Computed values

formula & symmetry & system & theory & remark & result & observed \\
\hline
SnSi11 & P-4m2 & gallium replacing tin, 1 of 4 replaced & r²SCAN & - & lattice constant a 3.885 Å; lattice constant c 16.66 Å; mean distance from the doped site to its 4 nearest neighbours 2.413 Å; change in volume per atom -0.977 % & - \\
AgAuCu2In8 & P422 & - & r²SCAN & - & density 8.906 g/cm³; mean distance to the nearest neighbour 2.844 Å; lattice constant a 6.783 Å; lattice constant c 5.473 Å; mean distance from Ag to its 10 nearest neighbours 2.869 Å; mean distance from Au to its 10 nearest neighbours 2.866 Å & - \\
PtPdTe4 & P-3m1 & selenium replacing tellurium (next to 3 Pt), 1 of 16 replaced & GGA-PBEsol & - & substitution energy 0.15 eV & - \\
SrZrO3 & Pnma & (001) surface, 11.7 Å film & GGA-PBE & - & calculated band gap 3.77 eV & - \\
molybdenum mononitride (MoN) & P63/mmc & (11-20) surface plane, thickness t = 5.7 Å & GGA-PBE & - & surface energy 2.20 J/m² & - \\
Sb2SeTe2 & R3m & 2D sheet, 2-layer slab & PBE+D3(BJ) & - & mean distance to the nearest neighbour 2.951 Å; height between the outermost atoms 17.04 Å; mean spacing of the layers 9.785 Å & - \\
Ga2AlAs3 & Cmc21 & - & PET-OMAD-S (machine-learned potential) & - & formation energy -0.35 eV per atom & - \\
HfZnO3 & R32 & neutral oxygen self-interstitial, 40 atoms per supercell & HSE06@PBE & - & calculated widest gap near the Fermi level 5.426 eV; calculated gap between filled and empty levels 5.426 eV & - \\
Cd2PI & P3m1 & - & GGA-PBEsol & - & lattice constant a 4.349 Å; lattice constant c 7.561 Å; density 5.131 g/cm³; mean distance to the nearest neighbour 2.593 Å; shortest distance between two atoms 2.441 Å & - \\
NiFe & P4/nmm & (110) surface plane, thickness t = 5.3 Å & GGA-PBE & - & mean distance to the nearest neighbour 2.468 Å; distance between the film's outermost nuclei 3.539 Å; shortest distance between two atoms 2.450 Å & - \\
epsilon-gallium telluride & - & 2D sheet, 2-layer slab & GLLB-SC & - & calculated band gap 1.49 eV & GaTe (C2/m): band gap = 1.67 eV (nanostructure, 4 layers, room-temperature photoluminescence peak) \\
KHgAs & P63/mmc & gallium replacing mercury, 1 of 8 replaced & B3LYP & doubtful & net spin moment of the cell 0.000 μB; largest spin moment on one atom 0.000 μB & - \\